Simulation summary

formula, symmetry, case, theory, remark, result, experimental value
AsF5, I4/m, biaxially strained by +1% in the (001) plane, HSE06@PBE, -, calculated band gap 5.8 eV, -
W4Nb, I4/mmm, -, PET-OMat-S (machine-learned potential), -, bulk modulus 267 GPa, -
BiSb3Se3Te3, R3m, "+1.6% strain along [100], no Poisson relaxation", PBE+D3, -, calculated smallest direct gap 0.184 eV, -
PtS2, P-3m1, +2% biaxial strain in the (0001) plane, LDA, -, lowest optical phonon at the zone centre (negative if imaginary) 277.6 cm⁻¹, -
Sr3SnTi2O9, P4/mmm, -, LAK, -, electron effective mass 0.72 electron masses, -
HfTiSi2O8, Pmmm, "(010)-plane biaxial strain: -4.5%, cell clamped out of plane", PET-OMAD-S+D3(BJ) (machine-learned potential), -, "energy relative to the unstrained cell 97.20 meV/atom; mean in-plane stress, positive in tension -40.07 GPa", -
Al2BN3, -, "sheet, +2% biaxial strain in its plane", HSE06@PBE, -, electron affinity 1.9 eV, -
TaNbO5, C2/m, under 4 GPa pressure, r²SCAN, -, volume 14 Å³ per atom, -
ZnSn2GeO4, Cm, biaxially strained by -2.4% in the (100) plane, HSE06@PBE, -, calculated smallest direct gap 2.693 eV, -
RhCd2, P4/mmm, biaxially strained by -0.8% in the (001) plane, MACE-MPA-0 (machine-learned potential), -, volume 22 Å³ per atom, -
GeS, -, "sheet, +0.75% biaxial strain in its plane", HSE06@PBE, -, electron affinity 3.1 eV, -
rock-salt NaF, -, biaxially strained by -2% in the (111) plane, GGA-PBE, -, "energy relative to the unstrained cell 3.602 meV/atom; mean in-plane stress, positive in tension -1.939 GPa", -
cubic perovskite KMnF3, Pm-3m, spins alternating (110) planes, GGA-PBEsol, -, magnetic moment 0.0 μB per atom, -
WMoS4, -, sheet, GFN1-xTB (tight binding), without LO-TO splitting, highest zone-center phonon 433 cm⁻¹, -
InGaP2, Pmn21, biaxially strained by -2.25% in the (001) plane, GGA-PBE, doubtful, mean electronic relative permittivity 11.00; long-wavelength refractive index (mean over directions) 3.316, -
HfSiO4, I41md, under 15 GPa pressure, revTPSS, -, volume 10 Å³ per atom, HfSiO4 (I41/amd) at ambient pressure: volume 10.73 Å³/atom (diffraction)
Mn3P2O10, P21/c, -, PBE+U, -, volume 12 Å³ per atom, -
SrMg2Tl, P4/mmm, -, PET-MAD-S 1.6 (machine-learned potential), doubtful: it relaxed to a cell whose proportions differ from the given one's by over 8%, formation energy -0.1 eV per atom, -
InGaAl2SbAs3, Pm, under 2 GPa pressure, PET-OMAD-S (machine-learned potential), -, volume 25 Å³ per atom, -
NaInS2, R-3m, -, GGA-PBE, doubtful; without LO-TO splitting, highest zone-center phonon 275 cm⁻¹, "NaInS2 (rhombohedral layered, R-3m): highest zone-centre phonon 293 cm⁻¹ (film, 300 K, Raman)"
tetragonal HfO2, -, biaxially strained by +0.5% in the (001) plane, PET-OMAD-S (machine-learned potential), -, volume 11 Å³ per atom, unstrained HfO2 (P21/c): volume 11.53 Å³/atom (diffraction)
HoNiSn, Pnma, -, GGA-PBE, -, volume 20 Å³ per atom, -
Ga4Al3As7, Cm, biaxially strained by +1.2% in the (100) plane, GFN1-xTB (tight binding), -, "energy relative to the unstrained cell 2.379 meV/atom; mean in-plane stress, positive in tension 1.327 GPa", -
MgSn7O8, R3m, -, SevenNet-l3i5+D3(BJ) (machine-learned potential), -, volume 19 Å³ per atom, -
LiAlS2, P3m1, -, WC, without LO-TO splitting, highest zone-center phonon 564 cm⁻¹, -
AuIn3, P4/mmm, -, GGA-PBE, without LO-TO splitting, highest zone-center phonon 97 cm⁻¹, -
SnAu3, I4/mmm, -, PET-OMat-S (machine-learned potential), -, elastic constant C11 105.3 GPa; elastic constant C12 86.35 GPa; elastic constant C13 87.20 GPa; elastic constant C33 121.2 GPa; elastic constant C44 6.61 GPa, -
SnSi3O8, P2/m, -, PW91, -, calculated smallest direct gap 2.759 eV, -
K2Ni3SnF12, R-3m, -, PBE+U, -, largest spin moment on one atom 1.840 μB, -
Ti2RhAl3, Pmm2, -, LDA, -, density of states within about 0.4 eV of the Fermi level 0.767 states/eV per atom, -
TaW3S4Se4, P3m1, -, PBE+D3(BJ), -, lattice constant a 3.253 Å; lattice constant c 24.80 Å; density 8.597 g/cm³; mean distance to the nearest neighbour 2.466 Å, -
Ga2AlAs3, P3m1, "(0001)-plane biaxial strain: +2.4%, cell clamped out of plane", PW91, -, electron effective mass 0.04 electron masses, -